## Ti2WHfO8 (space group P-4m2)
GGA-PBEsol results
remark: doubtful
density of states within about 0.4 eV of the Fermi energy: 0.452 states/eV per atom
spin polarization near E_F: 29.90 %

## fcc aluminium, fcc (A1) input geometry
GGA-PBE results
density: 2.722 g/cm^3
mean nearest-neighbour distance: 2.855 Å
a-axis length: 4.038 Å
shortest interatomic distance involving Al: 2.855 Å
experimental value: density = 2.7 g/cm³ (cast), a = 4.05 Å (99.5% purity)

## SiGe7 (space group P3m1), ε = -4.5% along [0001], all other strain components zero
Tersoff (force field) results
lowest Γ-point phonon frequency excluding acoustic modes (imaginary reported as negative): 69.98 cm-1

## VOCl, sheet, -1.2% biaxial strain in its plane
LDA results
E_vac − E_F: 5.26 eV

## Mn2ScSi2 (space group Pbcm)
GGA-PBE results
E_f: -0.56 eV/atom

## Al2GaN3 (space group Cm)
GGA-PBE results
calculated electronic band gap: 3.20 eV
experimental value: Al2GaN3 (alloy, P63mc): band gap = 4.87 eV (film, optical transmittance and reflectance)

## Ru2SrBaO6 (space group Imm2)
SevenNet-0 (machine-learned potential) results
G_H: 33.19 GPa
polycrystalline Young's modulus (Hill): 92.44 GPa

## Sn2CuAu (space group R3), biaxial ε_∥ = +2%, (0001) plane
PET-OMAD-S (machine-learned potential) results
mean atomic volume: 21.0 Å³ per atom

## SnGeSi14 (space group P-42m), +1.6% biaxial strain in the (001) plane, other dimensions held
HSE06@PBE results
calculated lowest direct band-gap energy E_dir: 0.858 eV

## Ta2AsP (space group Imm2)
GGA-PBE results
a-axis length: 3.378 Å
b-axis lattice constant: 3.418 Å
c-axis length: 11.59 Å
density: 11.61 g/cm^3
mean nearest-neighbour distance: 2.559 Å
shortest P–X distance (X in the first shell): 2.530 Å

## MoZrN2 (space group R-3m), strained +6.75% in shear between [0001] and [11-20]
GGA-PBE results
mean nearest-neighbour distance: 2.164 Å
shortest Zr–X distance (X in the first shell): 2.185 Å
largest Zr–ligand distance in the first coordination shell: 2.292 Å

## HfPtS4 (space group P2/m)
GGA-PBE results
calculated lowest direct band-gap energy E_dir: 0.892 eV

## ZrNb2N3 (space group P-3m1)
GGA-PBEsol results
density of states within about 0.2 eV of the Fermi energy: 0.403 states/eV per atom

## MgMn6Sn6 (space group P6/mmm), +1% biaxial strain in the (0001) plane
MACE-MPA-0 (machine-learned potential) results
E_strained − E_unstrained: 1.718 meV per atom
average in-plane stress (tensile positive): 1.468 GPa

## In2GeSiO7 (space group Cm)
GGA-PBE results
a-axis length: 6.718 Å
b-axis lattice constant: 8.860 Å
c-axis length: 4.885 Å
density: 5.176 g/cm^3
mean nearest-neighbour distance: 1.773 Å
angle between the a and c axes of the conventional cell: 102.5 degrees

## TiAl2SrO6 (space group P4/mmm)
GGA-PBE results
harmonic mean of the directional hole effective masses: 0.636 mₑ
G_H: 117.6 GPa
polycrystalline Young's modulus (Hill): 290.9 GPa
elastic modulus C11: 328.6 GPa
elastic modulus C12: 138.5 GPa

## MoNaSO (space group R3m), biaxial ε_∥ = -1%, (0001) plane
r²SCAN results
ε_⊥ (normal to the (0001) plane): 0.705 %

## BiBaO2Br (space group I4mm)
BLYP results
mean atomic volume: 26.1 Å³ per atom

## Si2GeO6 (space group C2)
HSE06@PBE results
calculated lowest direct band-gap energy E_dir: 6.961 eV

## MnCuO2 (space group P-1), biaxial ε_∥ = +2.4%, (100) plane
vdW-DF-cx results
electron band mass: 0.94 mₑ

## Ba2GdTl10In (space group Immm)
PBE+U results
mean atomic volume: 32.4 Å³ per atom

## InI (indium monoiodide) (space group Cmcm), under uniaxial strain of +1.6% in the [010] direction
PET-OMat-S+D3(BJ) (machine-learned potential) results
mean atomic volume: 36.1 Å³ per atom
experimental value: unstrained InI (Cmcm): volume = 37.35 Å³/atom (diffraction)

## SnSiS4 (space group I-4)
LDA results
electron band mass: 0.34 mₑ

## AlGa3N4 (space group P3m1), under uniaxial strain of -0.75% in the [0001] direction
GGA-PBE results
average Poisson strain: 0.141 %